DFT results

* triclinic potassium nickel oxide K4NiO4 (P-1, No. 2): DFT-r2SCAN formation energy -1.30 eV/atom
* CuMnF5 (P-1): r2SCAN+U calculated direct gap E_g^dir 1.27 eV
* cubic intermetallic Fe5Sn (F-43m, No. 216): DFT-r2SCAN magnetic moment 2.09 μ_B/atom
* trigonal Ba3Bi2TeO9 (P-3c1, No. 165): DFT-r2SCAN mean atomic volume 16.5 A^3/atom [expt.: volume 16.41 Å³/atom (diffraction)]
* tetragonal ZrCuSiP (P4/nmm, No. 129), compare: mixture: PBE against the same mixture PBE energy relative to the mixture of competing phases -3 meV atom⁻¹
* Sr5Fe4O10 (I4/mmm): r2SCAN+U magnetic moment 0.00 μ_B/atom
* IrInSb (F-43m): DFT-r2SCAN mean atomic volume 21.5 A^3/atom
* tetragonal CoGeAsO6 (P4_2nm, No. 102), non-spin-polarized: DFT-PBE formation energy -1.22 eV/atom
* trigonal Ba2FeSbO6 (P3m1, No. 156): DFT-r2SCAN crystal density 6.59 g cm⁻³, energy above the convex hull of competing phases 34 meV atom⁻¹, cohesive energy 5.16 eV/atom
* tetragonal BiPdO2Cl (I4mm, No. 107): r2SCAN+rVV10 mean atomic volume 16.4 A^3/atom
* orthorhombic rhodium vanadium oxide RhVO4 (Cmm2, No. 35): DFT-r2SCAN magnetic moment 0.00 μ_B/atom
* monoclinic PtRhSe2Br2 (P2/m, No. 10): the learned potential PET-MAD, at its own relaxed structure and not DFT's volume from machine-learning force field relaxation without DFT refinement 25.51 A^3/atom, MLIP formation energy of the MLIP-relaxed structure -0.435 eV/atom, energy above the hull after geometry optimization with a machine-learning force field alone 88 meV atom⁻¹